| Compound | Symmetry | Case | Theory | Remark | Result | experimental value |
|---|---|---|---|---|---|---|
| B20 CoSi(001) surface | P213 | 11.1 Å film | DFT (r2SCAN) | doubtful: it includes the strain energy of another functional's geometry | surface energy γ 2.13 J/m^2 | - |
| O2Ti(B) | - | (001) surface plane, 12.5 Å film | Buckingham (force field) | - | surface energy γ 1.04 J/m^2 | TiO2 (rutile, P42/mnm): mean surface energy 2.2 J/m² (surface enthalpy) |
| AlNbO4 | Pbcn | (010) surface, 16.9 Å film | DFT (PBEsol) | - | surface energy γ 1.19 J/m^2 | - |
| 3C-BaO3Ru | - | - | hybrid DFT (HSE06) | - | maximum atom-resolved spin moment 1.110 μ_B | - |
| HgReO3 | Pm-3m | - | DFT (PBEsol) | - | electronic density of states near the Fermi level (within about 0.4 eV) 0.527 states/eV per atom | - |
| CuPt-ordered GaP0.5As0.5(11-20) surface | - | 6.0 Å film | WC | - | conduction band minimum below the vacuum level 4.87 eV | - |
| cubic SiV3 | - | As_Si, 25% As | DFT (PBEsol) | doubtful | electronic density of states near the Fermi level (within about 0.4 eV) 1.062 states/eV per atom | - |
| Cu2WP2Cl2 | Fmm2 | - | r2SCAN+D3(BJ) | - | E_f -0.17 eV atom⁻¹ | - |
| defect chalcopyrite CdGa2Te4 | I-4 | neutral Va_Cd, 35-atom cell | DFT (r2SCAN) | doubtful | net μ_spin per cell 0.250 μ_B; maximum atom-resolved spin moment 0.025 μ_B | - |
| chalcopyrite AgAlTe2(110) surface | - | 8.8 Å film | DFT (PBEsol) | - | calculated energy gap 1.35 eV | bulk AgAlTe2 (I-42d): band gap 2.35 eV |
| perovskite GeMgO3(100) surface | Pnma | 7.7 Å film | SevenNet-0 (machine-learned potential) | - | surface energy γ 1.16 J/m^2 | - |
| wurtzite CdTe | P63mc | neutral Te_Cd, 36-atom cell | hybrid DFT (HSE06) | - | calculated energy of the lowest unoccupied state relative to the highest occupied state 1.339 eV | - |
| trigonal Hf2S3Se3Zr | P3m1 | neutral Hf_Zr, 36-atom cell | PBE0@PBE | - | calculated maximum bandgap in the neighbourhood of the Fermi energy 2.151 eV; calculated energy of the lowest unoccupied state relative to the highest occupied state 2.151 eV | - |
| sulfohalite (ClFNa6O8S2) | - | neutral Va_S, 36-atom cell | DFT (PBEsol) | - | avg. 1NN radial relaxation around the defect (+ outward, − inward) -0.220 angstrom; maximum displacement of a host atom from its unrelaxed position 0.220 angstrom | - |
| tetragonal C3ScZr2 | I4/mmm | neutral B_i, 30-atom cell | DFT (LDA) | - | electronic density of states near the Fermi level (within about 0.4 eV) 0.235 states/eV per atom | - |
| tetragonal Al2NiPt(100) surface | I4/mmm | 10.4 Å film | DFT (r2SCAN) | - | vacuum work function 4.83 eV | - |
| monoclinic ordered Sn0.5GeSi1.5N4 | Pm | Bi_Si (site 1 of 3), 1 in 6 | r2SCAN+rVV10 | doubtful | net μ_spin per cell 0.500 μ_B; maximum atom-resolved spin moment 0.098 μ_B | - |
| shandite-type Co3S2Sn2 | - | Sb_Sn (8-fold site), 12.5% Sb | DFT (r2SCAN) | - | net μ_spin per cell 11 μ_B; maximum atom-resolved spin moment 1.246 μ_B | - |
| r-BN | R3m | sheet, 3 layers | DFT (PBE) | doubtful | conduction band minimum below the vacuum level 1.37 eV | BN (cubic, F-43m): electron affinity -0.3 eV |
| EuGe2-type BaSi2(11-20) surface | - | 4.0 Å film | DFT (PBEsol) | - | avg. NN distance rNN 2.693 angstrom; slab thickness between the outermost nuclei 2.323 angstrom; shortest interatomic distance 2.282 angstrom | - |
| orthorhombic HfO3Sr(100) surface | Pnma | 11.5 Å film | DFT (PBEsol) | doubtful | calculated energy gap 3.71 eV | HfO3Sr (Pnma): band gap 6.1 eV (film, spectroscopic ellipsometry) |
| alpha-GeSe | - | isolated sheet, 2 layers | HSE06@PBE | - | E_vac − E_VBM 4.80 eV | GeSe (orthorhombic (GeS-type, Pnma)): ionisation energy 5.47 eV (photoemission) |
| InTe | - | slab model of the (110) surface, about 11 Å thick, with Pb for the outermost In | DFT (PBEsol) | - | vacuum work function 3.88 eV | - |
| InGa4AlN6 | Cm | (010) surface, 9.8 Å film | DFT (LDA) | - | E_vac − E_VBM 6.27 eV | - |
| tetragonal CoCu2 | I4/mmm | - | PET-OMat-S (machine-learned potential) | - | G_Hill 54.82 GPa; VRH Young's modulus 147.6 GPa; c11 275.9 GPa; c12 78.78 GPa; c13 132.9 GPa; c33 201.8 GPa | - |
| monoclinic GaInO3(001) surface | C2/m | 5.9 Å film | DFT (r2SCAN) | - | conduction band minimum below the vacuum level 5.62 eV | - |
| cubic AgP4TiZn3 | P-43m | C_P, 1 in 16 | DFT (LDA) | doubtful: it includes the strain energy of another functional's geometry | substitution energy 2.81 eV | - |
| monoclinic O3SiZn | C2/m | - | DFT (PBE) | doubtful | directionally averaged hole effective mass (harmonic mean) 1.547 m₀ | - |
| monoclinic ZrO2 | P21/c | - | HSE06@PBE | - | calculated minimum vertical band gap 5.618 eV | smallest direct gap 5.3 eV (monoclinic, electron energy loss spectroscopy) |
| Pt4S3Se4Te | Pm | - | MACE-MPA-0 (machine-learned potential) | doubtful: it includes the strain energy of another functional's geometry | E_f -0.31 eV atom⁻¹ | - |
| WC-type MoN(11-20) surface | - | 5.7 Å film | SevenNet-l3i5 (machine-learned potential) | - | surface energy γ 1.76 J/m^2 | - |
| tetragonal ordered SnTe0.5Se0.5 | P4/mmm | - | DFT (PBEsol) | - | atomic volume 28.7 Å^3/atom | - |